Calculated properties

* ordered PbTe0.25Se0.75 [R3m, #160]: GGA-PBE heat of formation -0.50 eV per atom
* MoSn2 [P6222], (0001) surface, 4.9 Å film: PET-MAD-S 1.6+D3(BJ) (machine-learned potential) surface formation energy 1.55 J m-2
* orthorhombic TiNiSi(001) slab, t_film = 10.5 Å: PET-OMat-S (machine-learned potential) surface formation energy 2.39 J m-2
* ordered PtGe0.5Si0.5 [Pmn21, #31]: SevenNet-0 (machine-learned potential) (remark: without LO-TO splitting) highest optical phonon frequency at Γ 362 cm-1
* Ge3HfSi2N8 [C2]: PET-MAD-S 1.6+D3(BJ) (machine-learned potential) isotropic shear modulus μ (Hill approximation) 92.93 GPa, Young's modulus (Voigt–Reuss–Hill average) 237.7 GPa, highest zone-center phonon frequency of the computed cell 943.8 cm-1, Poisson's ratio (Hill) 0.279, longitudinal sound speed in the polycrystalline material 7.071 km s⁻¹, polycrystalline transverse sound velocity 3.915 km s⁻¹
* HfSSe [C2/m, #12]: PET-MAD-S 1.6+D3(BJ) (machine-learned potential) mean atomic volume 24.1 Å3/atom
* Si2CGe [P3m1], (11-20) surface, 8.5 Å film: DFT-LDA (remark: doubtful: it includes the strain energy of another functional's geometry) surface formation energy 0.47 J m-2
* Hf2Si (dihafnium silicide) [I4/mcm, #140], neutral missing Hf atom, 24-atom cell, Si-rich growth conditions: DFT-LDA defect formation energy 3.40 eV
* zinc-blende aluminum monophosphide, Mg substituting for Al, site fraction 1/16: r2SCAN meta-GGA calculated width of the largest electronic gap close to E_F 1.904 eV, calculated HOMO-LUMO gap 0.000 eV; vs lab value: undoped AlP (F-43m): band gap = 2.45 eV (300 K, indirect)
* ZrTiSi2 [P21/m], (010) surface, 5.5 Å film: GGA-PBEsol surface formation energy 2.06 J m-2
* rhombohedral dibismuth triselenide [R-3m, #166]: PBE+D3(BJ) mean atomic volume 28.1 Å3/atom; vs lab value: volume = 28.38 Å³/atom (diffraction)
* ordered SiSe1.5S0.5 [C2, #5]: GGA-PBEsol density 3.675 g/cm3, mean distance to the closest neighbouring atom 2.223 angstrom, lattice constant a 10.52 angstrom, b-axis lattice constant 5.773 angstrom, cell length c 5.680 angstrom, conventional unit-cell parameter β 121.6 deg
* Ag (metallic silver), (0001)-oriented film, thickness t ≈ 12 Å: GGA-PBE electronic density of states near the Fermi level (within about 0.2 eV) 0.290 states/eV per atom
* GaAl3AsSb3(11-20) slab [R3m, #160], t_film = 6.5 Å: r2SCAN+rVV10 (remark: doubtful: it includes the strain energy of another functional's geometry) surface formation energy 0.77 J m-2
* RuPt4(110) slab [I4/mmm, #139], t_film = 3.9 Å: GGA-PBEsol (remark: doubtful: it includes the strain energy of another functional's geometry) surface formation energy 2.44 J m-2
* LiO4I [I41/a, #88]: PBEsol+D3 (remark: doubtful: it relaxed to a cell whose proportions differ from the given one's by over 8%; without LO-TO splitting) highest optical phonon frequency at Γ 712 cm-1
* ZnCdSe2O6 [P21/c, #14]: GGA-PBEsol calculated energy band gap 3.31 eV
* delafossite CuInO2 [R-3m], (10-10) surface, 3.9 Å film: GGA-PBE surface formation energy 1.17 J m-2
* cubic double perovskite Ba2CaMoO6(110) slab, t_film = 8.9 Å: GGA-PBEsol electron affinity 3.28 eV
* lautite (CuAsS), Ag substituting for Cu, site fraction 1/8: r2SCAN meta-GGA electronic density of states near the Fermi level (within about 0.4 eV) 0.076 states/eV per atom
* YCoNi3B [C222, #21]: GGA-PBEsol YNi4B–YCo4B mixing energy (P6/mmm endmembers as reference) 1.089 meV atom⁻¹
* Sn5Ge2Si5 [Pmm2, #25], As substituting for Si (site 4 of 5), site fraction 1/10: r2SCAN meta-GGA (remark: doubtful: it includes the strain energy of another functional's geometry) energy of substitution 0.13 eV
* ordered MoS0.75Se1.25 [P3m1, #156]: PBE+D3(BJ) lattice constant a 3.229 angstrom, cell length c 25.00 angstrom
* ordered Hf0.6Zr0.4N [R-3m, #166]: GGA-PBE electronic density of states near the Fermi level (within about 0.4 eV) 0.327 states/eV per atom
* ordered Sc0.6In0.4N(100) slab [C2/m, #12], t_film = 9.2 Å: GGA-PBEsol mean distance to the closest neighbouring atom 2.152 angstrom, film thickness t from the outermost nuclear positions 8.088 angstrom, separation of the closest pair of atoms 2.000 angstrom
* wurtzite indium monoantimonide: GGA-PBEsol mean atomic volume 34.3 Å3/atom; vs lab value: InSb (F-43m): volume = 34.12 Å³/atom (diffraction)
* NbMoCN [P3m1, #156]: r2SCAN meta-GGA electronic density of states near the Fermi level (within about 0.4 eV) 0.318 states/eV per atom
* Th2SiGeO8 [I-4m2]: DFT-LDA heat of formation -3.45 eV per atom
* 1T-TiSe2 [P-3m1], sheet, 3 layers: DFT-LDA work function φ 5.49 eV
* NbNiAl2 [I-4m2]: GGA-PBE wavenumber of the lowest-lying optical phonon at the Brillouin zone centre (negative if imaginary) 128.0 cm-1
* BaFe2P2(101) slab [I4/mmm, #139], t_film = 3.6 Å: GGA-PBEsol (remark: doubtful) surface formation energy 1.64 J m-2
* trirutile-type magnesium ditantalate: MACE-MPA-0 (machine-learned potential) mean atomic volume 11.8 Å3/atom; vs lab value: volume = 11.38 Å³/atom (diffraction)